1. CdSr2As2 (Cmc2_1): hybrid DFT (HSE06) lattice constant a 4.463 Å, lattice constant b 16.96 Å, lattice constant c 7.683 Å, density 4.998 g/cm³, mean distance to the nearest neighbour 2.884 Å, mean distance from Cd to its 4 nearest neighbours 2.777 Å; vs expt.: a = 4.446, b = 16.904, c = 7.588 Å (150 K, diffraction, on the paper's own axes)
2. SiSn (Pmma), at 4 GPa: DFT (r2SCAN) lattice constant a 4.100 Å, lattice constant b 4.182 Å, lattice constant c 5.947 Å, density 4.782 g/cm³, mean distance to the nearest neighbour 2.472 Å, shortest distance from Si to its first shell of neighbours 2.391 Å
3. Al4GaN5 (I4/m), at 16 GPa: DFT (r2SCAN) lattice constant a 6.333 Å, lattice constant c 4.002 Å, density 5.124 g/cm³, mean distance to the nearest neighbour 1.974 Å, shortest distance from Ga to its first shell of neighbours 2.001 Å, longest distance from Ga to its first shell of neighbours 2.045 Å
4. wurtzite InN (P63mc), -2.4% uniaxial strain along [11-20]: DFT (r2SCAN) lattice constant a 3.552 Å, lattice constant c 5.755 Å, density 6.924 g/cm³, mean distance to the nearest neighbour 2.153 Å, shortest distance from N to its first shell of neighbours 2.153 Å, longest distance from N to its first shell of neighbours 2.167 Å; vs expt.: unstrained InN (P63mc): density = 6.88 g/cm³; unstrained InN (wurtzite, P63mc): a = 3.54, c = 5.74 Å
5. Hf2ZrSSe5 (P3m1): r²SCAN+rVV10 lattice constant a 3.746 Å, lattice constant c 18.43 Å, density 6.487 g/cm³, mean distance to the nearest neighbour 2.648 Å, shortest distance from Se to its first shell of neighbours 2.667 Å, longest distance from Se to its first shell of neighbours 2.698 Å
6. wurtzite AlAs (P63mc), +1.2% uniaxial strain along [0001]: DFT (r2SCAN) lattice constant a 3.996 Å, lattice constant c 6.666 Å, density 3.671 g/cm³, mean distance to the nearest neighbour 2.459 Å, shortest distance from As to its first shell of neighbours 2.459 Å, longest distance from As to its first shell of neighbours 2.483 Å; vs expt.: unstrained AlAs (zincblende, F-43m): density = 3.76 g/cm³
7. GaIn3P2Sb2 (R3m): DFT (r2SCAN) lattice constant a 4.326 Å, lattice constant c 42.54 Å, density 5.199 g/cm³, mean distance to the nearest neighbour 2.578 Å, shortest distance from In to its first shell of neighbours 2.567 Å, longest distance from In to its first shell of neighbours 2.825 Å
8. Cu2CaO3 (Pmmn): DFT (r2SCAN) lattice constant a 4.074 Å, lattice constant b 10.12 Å, lattice constant c 3.549 Å, density 4.885 g/cm³, mean distance to the nearest neighbour 1.926 Å, mean distance from Ca to its 6 nearest neighbours 2.374 Å; vs expt.: a = 9.946, b = 4.079, c = 3.46 Å (on the paper's own axes)
9. Ga3Tl3SeS2Te3 (P1): rVV10 lattice constant a 6.690 Å, lattice constant b 6.830 Å, lattice constant c 8.611 Å, density 6.178 g/cm³, mean distance to the nearest neighbour 2.541 Å, shortest distance from S to its first shell of neighbours 2.279 Å
10. TiHfGe4 (Amm2), +1.2% biaxial strain in the (001) plane: DFT (r2SCAN) lattice constant a 3.754 Å, lattice constant b 3.769 Å, lattice constant c 14.59 Å, density 8.318 g/cm³, mean distance to the nearest neighbour 2.659 Å, shortest distance from Ti to its first shell of neighbours 2.723 Å
11. Sc2SiGe (Amm2): DFT (r2SCAN) lattice constant a 3.711 Å, lattice constant b 4.005 Å, lattice constant c 9.983 Å, density 4.267 g/cm³, mean distance to the nearest neighbour 2.639 Å, shortest distance from Ge to its first shell of neighbours 2.514 Å
12. AlInSc2N4 (Pm), +1.5% biaxial strain in the (010) plane: DFT (r2SCAN) lattice constant a 5.322 Å, lattice constant b 3.389 Å, lattice constant c 6.106 Å, density 4.338 g/cm³, mean distance to the nearest neighbour 2.011 Å, shortest distance from In to its first shell of neighbours 2.171 Å
13. niobium(II) oxide (Pm-3m), +1% uniaxial strain along [111]: DFT (r2SCAN) lattice constant a 4.224 Å, density 7.200 g/cm³, mean distance to the nearest neighbour 2.112 Å, shortest distance from Nb to its first shell of neighbours 2.112 Å, longest distance from Nb to its first shell of neighbours 2.112 Å, mean transverse strain -0.296 %; vs expt.: unstrained NbO (NaCl type, Pm-3m): a = 4.21 Å; unstrained NbO (Pm-3m): density = 7.3 g/cm³ (X-ray)
14. double perovskite Sr2AlTaO6 (Fm-3m), at 5 GPa: hybrid DFT (HSE06) lattice constant a 7.720 Å, density 6.919 g/cm³, mean distance to the nearest neighbour 2.068 Å, shortest distance from Sr to its first shell of neighbours 2.729 Å, longest distance from Sr to its first shell of neighbours 2.729 Å, change in volume -2.485 %; vs expt.: Sr2AlTaO6 (double perovskite, Fm-3m) at ambient pressure: a = 7.791 Å
15. In4Al2AsSb5 (P3m1), +2% biaxial strain in the (0001) plane: DFT (r2SCAN) lattice constant a 4.585 Å, lattice constant c 21.75 Å, density 5.019 g/cm³, mean distance to the nearest neighbour 2.727 Å, shortest distance from As to its first shell of neighbours 2.651 Å, longest distance from As to its first shell of neighbours 2.750 Å
16. LaZrNi4Ga2 (P-6m2): DFT (r2SCAN) lattice constant a 4.123 Å, lattice constant c 8.777 Å, density 7.766 g/cm³, mean distance to the nearest neighbour 2.534 Å